Calculated properties

HSE06@PBE gives the (010) surface of CdZnTe2 (Cm) (11.1 Å film) a computed smallest direct gap of 2.167 eV.
HSE06@PBE gives 4H-ZnSe(10-10) (P6<sub>3</sub>mc) (d<sub>slab</sub> = 6.9 Å) a computed smallest direct gap of 2.603 eV. Measurements on bulk ZnSe (F-43m) find a band gap of 2.58 eV (298 K, direct).
HSE06@PBE predicts that cotunnite-type SrH2 (Pnma) has a computed smallest direct gap of 4.963 eV.
HSE06@PBE predicts that GaAl<sub>2</sub>NP<sub>2</sub> (I-4m2) has a computed smallest direct gap of 1.148 eV.
HSE06 hybrid DFT gives a free-standing 2D crystal of In<sub>6</sub>TeSe<sub>2</sub>S<sub>3</sub> (Cm) (thickness of 2 layers) a computed smallest direct gap of 1.863 eV.
HSE06@PBE predicts that the (11-20) surface of SrPbF4 (R-3m) (8.3 Å film) has a computed smallest direct gap of 6.159 eV.
DFT (PBE) gives Na2Bi2S3Te (Cm) a computed smallest direct gap of 1.267 eV.
HSE06@PBE gives matlockite PbFCl(1 0 0) (d<sub>slab</sub> = 6.1 Å) a computed smallest direct gap of 4.522 eV. Experimentally, bulk PbFCl (P4/nmm) has an optical gap of 4.59 eV (single crystal, transmission edge).
HSE06@PBE gives a thin film exposing the (010) face of InGaAlAs<sub>3</sub> (film thickness ca. 10 Å, Miller indices {100} referred to the underlying tetragonal lattice) a computed smallest direct gap of 1.553 eV.
DFT (PBEsol) predicts that a thin film exposing the (110) face of InAs (≈9 Å thick, As → N substitution at the outermost As sites) has a computed smallest direct gap of 0.155 eV.
DFT (PBEsol) gives vacancy-ordered double perovskite Cs<sub>2</sub>SnCl<sub>6</sub>(1 1 1) (d<sub>slab</sub> = 6.0 Å) a computed smallest direct gap of 2.971 eV. Measurements on bulk Cs2SnCl6 (vacancy-ordered double perovskite, Fm-3m) find a band gap of 3.9 eV.
DFT (PBE) gives the (010) surface of GeSi5 (Imm2) (17.4 Å film, hydrogen-capped) a computed smallest direct gap of 0.814 eV.
WC gives cubic Mg<sub>2</sub>Si(1 1 0) (d<sub>slab</sub> = 9.0 Å) a computed smallest direct gap of 0.473 eV. Experimentally, bulk Mg2Si (Fm-3m) has a smallest direct gap of 2.17 eV.
DFT (PBEsol) predicts that CdCl<sub>2</sub>(0 0 1) (Pnnm) (d<sub>slab</sub> = 9.7 Å) has a computed smallest direct gap of 2.499 eV. As measured, bulk CdCl2 (R-3m) has a band gap of 6.4 eV (single crystal, near-normal-incidence reflectance).
SCAN predicts that NaLiSe(1 1 0) (F-43m) (d<sub>slab</sub> = 4.6 Å) (remark: doubtful: the cells may differ in a second way, such as a distortion that only some of them made, so their differences needn't come from the stated change) has a computed smallest direct gap of 2.930 eV.
r2SCAN meta-GGA gives TiO<sub>2</sub>-II(0 1 0) (d<sub>slab</sub> = 11.2 Å) a computed smallest direct gap of 3.001 eV. When bulk TiO2 (anatase, I41/amd) is measured, the smallest direct gap is 3.5 eV.
WC predicts that a free-standing 2D crystal of 3R-MoSSe (thickness of 2 layers) has a computed smallest direct gap of 0.892 eV.
HSEsol predicts that B1 ZnO(0 0 1) (d<sub>slab</sub> = 10.7 Å) has a computed smallest direct gap of 3.782 eV. In experiments on bulk ZnO (wurtzite, P63mc), the band gap is 3.2 eV.
DFT (PBEsol) gives sodium bismuth fluoride (NaBiF4) (R-3m, No. 166) a computed smallest direct gap of 4.435 eV.
DFT (PBEsol) gives BeZn<sub>2</sub>SSe<sub>2</sub>(11-20) (P3m1) (d<sub>slab</sub> = 9.5 Å) a computed smallest direct gap of 2.351 eV.
HSE06@PBE predicts that wurtzite AlAs (P6<sub>3</sub>mc) has a computed smallest direct gap of 2.490 eV. Experiment gives AlAs (phase not stated) a smallest direct gap of 3.05 eV (4 K).
DFT (PBE) gives a thin film exposing the (010) face of HfO<sub>2</sub> (≈8 Å thick, Hf → Zr substitution at the outermost Hf sites) a computed smallest direct gap of 1.915 eV.
HSE03 predicts that cubic Li<sub>2</sub>S(1 1 1) (d<sub>slab</sub> = 13.2 Å) has a computed smallest direct gap of 4.200 eV.
GLLB-SC predicts that a free-standing 2D crystal of SnPtS<sub>4</sub> (P2/m) (thickness of 2 layers) has a computed smallest direct gap of 2.146 eV.
r2SCAN meta-GGA predicts that MgZnO<sub>2</sub>(11-20) (P3m1) (d<sub>slab</sub> = 9.8 Å) has a computed smallest direct gap of 2.600 eV. Measurements on MgZnO2 (alloy, P63mc) find a band gap of 4.5 eV (film).
DFT (PBE) predicts that O3-NaRhO<sub>2</sub> has a computed smallest direct gap of 1.445 eV. In the lab, NaRhO2 (R-3m) shows a band gap of 1.8 eV (298 K, UV-vis diffuse reflectance).
rev-vdW-DF2 predicts that BaCdSbF (P4/nmm) has a computed smallest direct gap of 0.255 eV.
HSE06@PBE gives the (0001) surface of GaAlO3 (R-3) (17.9 Å film) a computed smallest direct gap of 5.298 eV. Experimentally, GaAlO3 (alloy, R-3c) has a band gap of 6.45 eV (film, XPS energy-loss onset).
PBE0@PBE predicts that a free-standing 2D crystal of In<sub>2</sub>SeS (R3m) (1-layer) has a computed smallest direct gap of 3.289 eV.
revPBE+D3 predicts that La2S3 (Pnma) has a computed smallest direct gap of 0.814 eV. In the lab, La2S3 (γ, Th3P4-defect structure, I-43d) shows an optical gap of 2.9 eV.
PBE+D4 gives a free-standing 2D crystal of SbPO<sub>4</sub> (P2<sub>1</sub>/m) (thickness of 2 layers) a computed smallest direct gap of 3.790 eV.
DFT (PBE) predicts that InSc<sub>2</sub>N<sub>3</sub>(11-20) (P3m1) (d<sub>slab</sub> = 6.9 Å) has a computed smallest direct gap of 1.433 eV.